First-principles data

MgGa2Se4 in P-42m, #111 was studied in HSE06+D3, where its computed lowest direct bandgap equals 2.40 eV, its ρ equals 4.71 g/cm^3 and its E_compound − E_competing phases equals 24 meV per atom. As measured, MgGa2Se4 (defect chalcopyrite-like, tetragonal, I-4) has a band gap of 2.96 eV (powder, 300 K, UV-Vis-NIR diffuse reflectance).
Ir3V (L12, V richness 0.89) was studied in PBE, where its avg. surface energy equals 2.69 J/m2 and its work function spread equals 422 meV.
Within r2SCAN, the (11-20) surface of Mg3Au in P63/mmc is found to have an electron work function of 4.0 eV.
The (111) surface plane of LuAuBi in F-43m, #216 was studied in r2SCAN+rVV10, where its E_surf equals 0.6 J/m2.
Within our DFT code (r2SCAN), Si, doped with 10^18.78 cm⁻³ B, grown at 900 °C is found to have a log10 of the p-type carrier density in 1/cm³ of 18.78, a log10 of the solubility limit in cm⁻³ of 19.62 and a supersaturation Δμ of -0.256 eV.
diamond (C) with 10^18.5 cm⁻³ of boron incorporated during growth at 1500 °C was studied in VASP (PBEsol) (remark: an upper limit), where its log10 of the number of compensating elementary charges per cm³ equals 12.
Au3ScO6 in P-3m1 was studied in r2SCAN+rVV10, where its net magnetization equals 0.0 μ_B/atom.
InAs: the InAs(110) surface with 1 O and 1 Si added, structure 556518 was studied in our DFT code (PBEsol), where its net change in energy since the start equals -0.76 eV.
Within r2SCAN, half-Heusler LiMgSb in F-43m is found to have a net magnetization of 0.0 μ_B/atom.
IrF3 in R-3c, #167 was studied in r2SCAN+rVV10, where its net magnetization equals 0.0 μ_B/atom.
The (11-20) surface of Li2Pt in P6/mmm was studied in PBE, where its E_surf equals 0.9 J/m2.
the NC–Si–Si–F surface dimer was studied in PBE, where its ΔE(strain + steric) equals 0.36 eV per dimer.